hybrid DFT (HSE06) predicts that the (010) surface of LiLa2O3H in Immm (7.5 Å film) has an ionization potential of 5.06 eV.
r2SCAN+D4 predicts that ordered Cd0.2Zn0.8S(010) surface in Imm2, orthorhombic (thickness t = 9.6 Å) has an ionization potential of 6.19 eV.
r2SCAN+rVV10 gives MgCd2S3(010) surface in Immm, orthorhombic (thickness t = 10.7 Å) an ionization potential of 5.41 eV.
optB88-vdW gives a two-dimensional crystal of TaWReS6 in Cm, monoclinic (N = 3 layers) (remark: doubtful) an ionization potential of 5.31 eV.
DFT (LDA) predicts that GaAl2PSb2(010) surface in Cm, monoclinic (thickness t = 4.2 Å) has an ionization potential of 5.32 eV.
HSE06+D3 gives a two-dimensional crystal of ordered InSe0.5S0.5 in Pmn21, orthorhombic (N = 2 layers) an ionization potential of 6.34 eV.
DFT (r2SCAN) predicts that CdSn3Se4(110) surface in P4/mmm, tetragonal (thickness t = 11.8 Å) has an ionization potential of 4.33 eV.
optB86b-vdW predicts that YS2(001) surface in P21/c, monoclinic (thickness t = 15.4 Å) has an ionization potential of 5.31 eV.
BEEF-vdW gives Sc2Te3(010) surface in Immm, orthorhombic (thickness t = 17.3 Å) an ionization potential of 5.15 eV.
DFT (LDA) predicts that a (001) film of CaPtH4 (about 10 Å thick (on the ordered crystal's own axes), with F for the outermost H) has an ionization potential of 5.07 eV.
DFT (r2SCAN) gives the (100) surface of Tl2ZnF4 in I4/mmm (8.2 Å film) an ionization potential of 6.58 eV.
hybrid DFT (HSE06) gives KCeSe4(100) surface in P4/nbm, tetragonal (thickness t = 12.5 Å) an ionization potential of 5.20 eV.
DFT (LDA) gives the (110) surface of YScIn2N4 in P4mm (11.7 Å film) an ionization potential of 4.28 eV.
TASK predicts that ordered Cd0.8Hg0.2S(010) surface in Imm2, orthorhombic (thickness t = 10.3 Å) has an ionization potential of 6.05 eV.
DFT (r2SCAN) gives Pb3Sn2S3Se2(110) surface in I4mm, tetragonal (thickness t = 11.8 Å) an ionization potential of 4.55 eV.
HSEsol gives Cs2PbCl2At2(100) surface in I4/mmm, tetragonal (thickness t = 14.1 Å) an ionization potential of 5.60 eV.
hybrid DFT (HSE06) predicts that a two-dimensional crystal of WSeTe in Pmmn, orthorhombic (1 ML) has an ionization potential of 5.15 eV.
r2SCAN+D4 gives a two-dimensional crystal of AcFI2 an ionization potential of 7.00 eV.
rVV10 gives a sheet of ZrS2 in R-3m (3 layers) an ionization potential of 6.57 eV. In experiments on ZrS2 (P-3m1), the ionisation energy is 6.9 eV (single crystal, (001) face, photoemission threshold).
hybrid DFT (HSE06) predicts that the (100) surface of Zn2TaN3 in Cmc21 (9.7 Å film) has an ionization potential of 6.23 eV.
DFT (r2SCAN) predicts that K2Na2HgAs2(11-20) surface in R-3m, rhombohedral (thickness t = 10.6 Å) has an ionization potential of 3.25 eV.
hybrid DFT (HSE06) predicts that RbSr2TaO5(010) surface in Immm, orthorhombic (thickness t = 9.4 Å) has an ionization potential of 5.70 eV.
DFT (LDA) predicts that a two-dimensional crystal of BiSbSTe2 has an ionization potential of 5.48 eV.
rMS-RPBEl gives TlCdSb(010) surface in Pnma, orthorhombic (thickness t = 9.9 Å) an ionization potential of 3.96 eV.
MS1 gives a (001) film of Lu2ZrO5 (about 11 Å thick (on the ordered crystal's own axes), with La for the outermost Lu) an ionization potential of 3.09 eV.
sX-LDA gives trirutile LiNbWO6(100) surface (thickness t = 7.0 Å) an ionization potential of 9.21 eV.
hybrid DFT (HSE06) predicts that ordered Hg0.5Zn0.5S(010) surface in Pna21, orthorhombic (thickness t = 11.9 Å) has an ionization potential of 6.48 eV.
DFT (PBEsol) gives a (0001)-oriented slab of Gd2O3 (film thickness ~12 Å) an ionization potential of 5.85 eV.
DFT (PBEsol) predicts that the (110) surface of In2GeTe in I-42d (4.5 Å film) has an ionization potential of 4.98 eV.
hybrid DFT (HSE06) predicts that InTe(101) surface in I4/mcm, tetragonal (thickness t = 8.1 Å) has an ionization potential of 4.46 eV.
HSEsol gives Br_{I} in a sheet of NbO2I (25% Br doping) (remark: doubtful) an ionization potential of 6.59 eV.
DFT (PBEsol) predicts that Na4InBr5(100) surface in I4/m, tetragonal (thickness t = 14.4 Å) has an ionization potential of 4.10 eV.